1. α-V2Cu3O8: r2SCAN+U bulk modulus 78 GPa; vs experimental value: bulk modulus 52 GPa (high-pressure synchrotron X-ray diffraction)
2. CdCuAgSiTe4 [I-4]: r2SCAN density 5.76 g/cm³, energy above competing phases 10 meV/atom, cohesive energy 2.92 eV/atom
3. CuZr2Si4 [Cmcm]: r2SCAN volume 16.0 Å³/atom
4. (0001) GaHf4C2 surface [P63/mmc]: r2SCAN work function 4.70 eV